| compound | space group | system | method | theoretical energy band gap [eV] | experiment |
|---|---|---|---|---|---|
| CrPtS2 | R-3m | - | PBEsol+DMFT | 0.00 | - |
| B2 VRu | - | - | HISS | 0.00 | band gap = 0 eV (CsCl type, a metal, no gap) |
| tetragonal TaPtRhZn | I-4m2 | - | DFT-LDA | 0.00 | - |
| rhombohedral BAl3Sb4 | R3m | under 1.5 GPa | DFT (PBEsol) | 0.00 | - |
| spinel Zn2SnO4 | Fd-3m | - | HSE06 hybrid DFT | 2.38 | - |
| orthorhombic Cr2Sn3Ge | Amm2 | - | HSE06 hybrid DFT | 0.83 | - |
| trigonal BaIr2O6 | P-31m | - | PBEsol+SOC | 0.00 | - |
| Fe6ZnGe | P4/mmm | - | DFT-LDA | 0.00 | - |
| cubic TaRuP | F-43m | using the TaRuAs cell parameters | DFT (PBEsol) | 0.58 | - |
| cubic MgSiF6 | Fm-3m | - | HSE06 hybrid DFT | 10.00 | - |
| rhombohedral ZnAl4Sb4S | R3m | - | DFT (PBEsol) | 0.31 | - |
| monoclinic NiPtCu8 | P2/m | - | HSE06 hybrid DFT | 0.00 | - |
| tetragonal Si3C | P-4m2 | (001) biaxial strain, ε = +0.8% | DFT-LDA | 0.00 | - |
| PdNi2Ge4 | R-3m | - | DFT (PBEsol) | 0.00 | - |
| tetragonal RuCuZn2 | P4/mmm | - | PBEsol+DMFT | 0.00 | - |
| tetragonal NiAg3 | I4/mmm | - | HISS | 0.00 | - |
| hexagonal Ca3ZnAl3Ga2 | P-62m | - | HSE06 hybrid DFT | 0.00 | - |
| cubic MgTiF6 | Fm-3m | - | DD-r2SCANH | 10.65 | - |
| rhombohedral LiSnF3 | R3m | - | HSE06 hybrid DFT | 4.84 | - |
| rhombohedral LaInSe2 | R3m | - | HISS | 1.87 | - |
| rhombohedral InGa2B2Bi5 | R3m | - | r2SCAN meta-GGA | 0.00 | - |
| monoclinic ZrSeTe | C2/m | uniaxial strain ∥ [100]: -0.8% | BEEF-vdW | 0.00 | - |
| tetragonal Ba4Hf3O10 | I4/mmm | - | HSE06 hybrid DFT | 5.18 | - |
| PbSiC3 | R-3m | - | SCAN | 0.00 | - |
| orthorhombic LaSe2 | Immm | (010) biaxial strain, ε = +2.25% | r2SCAN0+SOC | 2.72 | LaSe2 (P21/c): band gap = 1.06 eV (film, optical transmission) |
| tetragonal CdSe | P42/mnm | +3.6% [110]/[001] shear strain | DFT-LDA | 0.38 | unstrained CdSe (P63mc): band gap = 1.73 eV (bulk) |
| orthorhombic K2PdO2 | Immm | - | TASK | 1.92 | - |
| Sc2ZnGa | P4/mmm | - | HSE06 hybrid DFT | 0.00 | - |
| orthorhombic Pb3SrO4 | Cmmm | - | HISS | 0.75 | - |
| trigonal Hg3Zn5S5Se3 | P3m1 | (0001) biaxial strain, ε = +2.4% | r2SCAN+rVV10 | 0.31 | - |
| MgZnS2 | P3m1 | +3% uniaxial strain along [1-100], other dimensions held | HSE06 hybrid DFT | 3.47 | - |
| Sr2YAgSe4 | P2/m | - | DD-RSH-CAM | 2.09 | - |